Relaxed structures from a DFT study of In2O3 (Ia-3) with Pb on 6.25% of the In sites (1.9×10²¹ cm⁻³); periodic array of neutral dopants, site beside 6 O, at the undoped r2SCAN lattice

They can include metastable forms, forms that only their symmetry keeps from distorting, and reference structures, such as a clean host or a free molecule. Many lattices were held, and may come from another functional.

A doped cell (In15PbO24), relaxed in r2SCAN on the undoped crystal's lattice:
{"group": "R-3", "cell": {"a": 14.364, "c": 8.796}, "sites": [["In", "9e", 0, 0.5, 0], ["In", "18f", 0.0099, 0.7691, 0.0241], ["In", "18f", 0.0725, 0.1785, 0.6417], ["O", "18f", 0.0012, 0.7282, 0.2654], ["O", "18f", 0.0092, 0.4827, 0.7561], ["O", "18f", 0.0637, 0.1631, 0.3901], ["O", "18f", 0.075, 0.9137, 0.8807], ["Pb", "3a", 0, 0, 0]]}

A doped cell (In15PbO24), relaxed in r2SCAN on the undoped crystal's lattice:
{"group": "C2", "cell": {"a": 14.364, "b": 10.157, "c": 10.157, "beta": 135.0}, "sites": [["In", "2a", 0, 0.466, 0], ["In", "2b", 0, 0.0333, 0.5], ["In", "2b", 0, 0.5332, 0.5], ["In", "4c", 0.0325, 0.2521, 0.7807], ["In", "4c", 0.035, 0.7479, 0.2864], ["In", "4c", 0.2471, 0.5015, 0.9654], ["In", "4c", 0.2475, 0.7528, 0.7481], ["In", "4c", 0.2485, 0.2478, 0.7494], ["In", "4c", 0.2488, 0.5002, 0.4639], ["O", "4c", 0.109, 0.8822, 0.513], ["O", "4c", 0.1094, 0.6181, 0.2043], ["O", "4c", 0.1099, 0.3821, 0.7049], ["O", "4c", 0.1143, 0.1229, 0.0153], ["O", "4c", 0.1164, 0.6541, 0.7559], ["O", "4c", 0.1179, 0.1536, 0.4774], ["O", "4c", 0.1183, 0.345, 0.258], ["O", "4c", 0.1216, 0.8433, 0.9754], ["O", "4c", 0.1534, 0.3917, 0.0219], ["O", "4c", 0.1536, 0.1092, 0.7853], ["O", "4c", 0.1561, 0.6091, 0.5248], ["O", "4c", 0.1594, 0.8852, 0.2939], ["Pb", "2a", 0, 0.9677, 0]]}
